DFT results

We ran DFT-LDA on triclinic C6H14N4O4Te2 [P-1] and found that its calculated band gap is 1.51 eV.

When CsNpAgS3 [Cmcm] (+1.2% biaxial strain in the (001) plane) is calculated with DFT (PBEsol), the V/N is 26.7 Å³ per atom. Experimentally, unstrained CsNpAgS3 (Cmcm) has a volume of 26.86 Å³/atom (100 K, diffraction).

When tetragonal AISe [P4_2/m] (-1% uniaxial strain along [100]) is calculated with hybrid DFT (HSE06), the V/N is 38.0 Å³ per atom. When unstrained AgInSe2 (I-42d) is measured, the volume is 27.27 Å³/atom (diffraction).

When rhombohedral KNCO [R3m] is calculated with hybrid DFT (HSE06), the calculated lowest direct bandgap is 6.030 eV.

We ran DFT (r2SCAN) on orthorhombic TiRu3Al5 [Imm2] and found that its E_form is -0.37 eV per atom.

When tetragonal BeCd4S5 [I-4] (+2.25% biaxial strain in the (001) plane) is calculated with GLLB-SC, the calculated band gap is 2.76 eV.

When tetragonal ZrPd5Ga [P4/mmm] (+2% uniaxial strain along [001], other dimensions held) is calculated with r2SCAN+SOC, the mean density of states in a window of roughly ±0.2 eV centred on E_F is 0.169 states/eV per atom, the strain energy E_s is 4.182 meV/atom and the uniaxial stress (tension positive) is 4.031 GPa.

When trigonal AlSe2 [P-3m1] is calculated with PBEsol+D3(BJ), the mean density of states in a window of roughly ±0.2 eV centred on E_F is 0.664 states/eV per atom and the mean Fermi velocity ⟨v_F⟩ is 5.305 10⁵ m/s.